Simulation summary

crystal, space group, system, functional, result, experiment
Sr₂La₃Ti₂V₂N₁₀, I4/mmm, "double counting: fixed, bands: pbesol, kelvin: 600", "PBEsol+DMFT at 600 K with a fixed double counting, paramagnetic", "E_g (DMFT, paramagnetic) 0.0 eV; m*/m_band (DMFT) 1.10; Sommerfeld coefficient γ per formula unit from DMFT 4.8 mJ/(mol K²); max. long-lived local moment m_z (DMFT, PM phase) 0.09 μB; highest DMFT-calculated instantaneous local moment along the quantization axis 1.61 μB", -
Ta₃CN, R3m, -, r²SCAN, shear modulus 133 GPa; Young's modulus of elasticity 348 GPa, -
WSb₂Se₅, P1, -, r²SCAN+rVV10, ρ 6.36 g/cc; ΔE vs. competing phases 43 meV/atom; E_coh 3.80 eV atom⁻¹, -
Cu₂Ga₂TaSe₅, Cm, -, r²SCAN+rVV10, calculated E_gap 0.00 eV, -
SrAl₂Sb₂O₇, R32, -, "diffusion Monte Carlo on cohesion (with LDA's fixed nodes, against r²SCAN)", change in cohesive energy on going from DFT to diffusion QMC 0.02 eV atom⁻¹, -
LiBO2, Pca21, -, GW (G0W0 from r²SCAN), calculated E_gap 11.63 eV, LiBO2 (P21/c): optical gap 7.56 eV (vacuum-UV transmission cutoff)
Ba₃P₂F₄, C222₁, -, r²SCAN, B_0 48 GPa, -
MnFe₃PtB₄, P4₂mc, -, r²SCAN, atomic volume 9.1 A^3/atom, -